DFT results

SevenNet-0 (machine-learned potential) predicts that LaAg2GeSi in I4mm (+2.4% biaxial strain in the (001) plane) has a lowest optical phonon frequency at Γ (imaginary shown as negative) of 56.14 cm⁻¹.

MACE-MPA-0 (machine-learned potential) predicts that Mg$_3$Mn$_2$HgSe$_6$ in P3m1, no. 156 (remark: not the ground state) has a lowest optical phonon frequency at Γ (imaginary shown as negative) of 20.79 cm⁻¹.

r²SCAN gives Hf$_3$ZrGe$_4$Sb$_4$ in I4mm, no. 107 (P = 4 GPa) a lowest optical phonon frequency at Γ (imaginary shown as negative) of 92.80 cm⁻¹.

r²SCAN+D4 predicts that Ba4SeTe3 in Pmmm has a lowest optical phonon frequency at Γ (imaginary shown as negative) of 44.01 cm⁻¹, an average high-frequency dielectric constant of 5.224 and an orientationally averaged refractive index in the long-wavelength limit of 2.286.

HSE predicts that TlNaCdSnS4 in I-4 has a lowest optical phonon frequency at Γ (imaginary shown as negative) of 36.15 cm⁻¹.

SevenNet-l3i5+D3(BJ) (machine-learned potential) gives GeZr$_4$S$_3$Se$_7$ in P3m1, no. 156 a lowest optical phonon frequency at Γ (imaginary shown as negative) of 13.04 cm⁻¹.

GGA-PBEsol gives half-Heusler LiZnAs (P = 3 GPa) a lowest optical phonon frequency at Γ (imaginary shown as negative) of 198.4 cm⁻¹ and a birefringence Δn (n$_e$ − n$_o$) of 0.000.

r²SCAN predicts that LiAgAl$_2$Te$_4$ in I$\bar{4}$, no. 82 has a lowest optical phonon frequency at Γ (imaginary shown as negative) of 41.16 cm⁻¹, an average high-frequency dielectric constant of 6.508, an orientationally averaged refractive index in the long-wavelength limit of 2.551 and a birefringence Δn (n$_e$ − n$_o$) of 0.002.

GGA-PBEsol predicts that ZrTiRuN$_3$ in P312, no. 149 has a lowest optical phonon frequency at Γ (imaginary shown as negative) of 43.48 cm⁻¹.

r²SCAN predicts that Ca$_2$Pt$_5$AuAl$_4$ in Cmmm, no. 65 (-0.75% [001] uniaxial strain) has a lowest optical phonon frequency at Γ (imaginary shown as negative) of 31.54 cm⁻¹.

As measured, unstrained ZnS (F-43m) has an electronic permittivity of 5.13. As measured, unstrained ZnS (phase not stated) has a refractive index of 2.26 (below the gap). GGA-PBEsol predicts that ZnS in P3m1, no. 156 (+3.6% shear deformation between [0001] and [1$\bar{1}$00]) has a lowest optical phonon frequency at Γ (imaginary shown as negative) of 32.78 cm⁻¹, an average high-frequency dielectric constant of 6.070 and an orientationally averaged refractive index in the long-wavelength limit of 2.464.

GGA-PBEsol predicts that Cs$_2$SrH$_4$ in I4/mmm, no. 139 has a lowest optical phonon frequency at Γ (imaginary shown as negative) of 42.25 cm⁻¹, an average high-frequency dielectric constant of 3.308, an orientationally averaged refractive index in the long-wavelength limit of 1.819 and a birefringence Δn (n$_e$ − n$_o$) of 0.004.

r²SCAN predicts that Sn$_2$Si$_3$C$_4$Ge in R3m, no. 160 has a lowest optical phonon frequency at Γ (imaginary shown as negative) of 68.75 cm⁻¹.

GGA-PBEsol gives InGa6P5As2 in R3m (-2.25% uniaxial strain along [11-20]) a lowest optical phonon frequency at Γ (imaginary shown as negative) of 32.22 cm⁻¹.

r²SCAN predicts that Ga$_2$AlBN$_4$ in P$\bar{4}$2m, no. 111 ((001) in-plane biaxial strain of +1.5%) has a lowest optical phonon frequency at Γ (imaginary shown as negative) of 203.5 cm⁻¹, a Tr(κ$_L$)/3 at 300 K of 66.93 W/m-K, a lattice thermal conductivity κ$_⊥$ (normal to c) at 300 K of 71.65 W/m-K, a c-axis phonon thermal conductivity κ$_{ph}$ at T = 300 K of 57.50 W/m-K and a lattice thermal conductivity (κ$_{xx}$ + κ$_{yy}$ + κ$_{zz}$)/3 at 300 K with one isotope per element of 71.06 W/m-K.

SevenNet-0 (machine-learned potential) predicts that Ba$_2$ZnGe in Fm$\bar{3}$m, no. 225 (using the Ba$_2$ZnSn cell parameters) has a lowest optical phonon frequency at Γ (imaginary shown as negative) of 12.81 cm⁻¹.

GGA-PBEsol predicts that MgZnIn in F$\bar{4}$3m, no. 216 (using the MgAuIn cell parameters) has a lowest optical phonon frequency at Γ (imaginary shown as negative) of 135.1 cm⁻¹, an electron-phonon coupling strength λ of 0.329 and an average distance an electron travels between collisions at 300 K of 17.77 nm.

PET-OMAD-S (machine-learned potential) predicts that YAu2Si2 in I4/mmm (on the lattice of YFe2Si2) has a lowest optical phonon frequency at Γ (imaginary shown as negative) of 107.7 cm⁻¹.

vdW-DF2 predicts that LaCu$_2$Al in R$\bar{3}$m, no. 166 has a lowest optical phonon frequency at Γ (imaginary shown as negative) of 104.5 cm⁻¹.

HSE gives NiSnO$_3$ in R3c, no. 161 (remark: not the ground state) a lowest optical phonon frequency at Γ (imaginary shown as negative) of 167.8 cm⁻¹.

r²SCAN+D3(BJ) predicts that Ca$_2$In$_2$Se$_5$ in P$\bar{3}$m1, no. 164 has a lowest optical phonon frequency at Γ (imaginary shown as negative) of 25.09 cm⁻¹.

GGA-PBEsol gives InAl$_5$N$_4$Sb$_2$ in R3, no. 146 a lowest optical phonon frequency at Γ (imaginary shown as negative) of 59.74 cm⁻¹.

r²SCAN+D3(BJ) gives LiI in P-3m1 a lowest optical phonon frequency at Γ (imaginary shown as negative) of 47.57 cm⁻¹.

r²SCAN gives KRb2VO4 in I-42m (at 2.5 GPa) a lowest optical phonon frequency at Γ (imaginary shown as negative) of 23.72 cm⁻¹, an average high-frequency dielectric constant of 2.718, an orientationally averaged refractive index in the long-wavelength limit of 1.649 and a birefringence Δn (n$_e$ − n$_o$) of -0.015.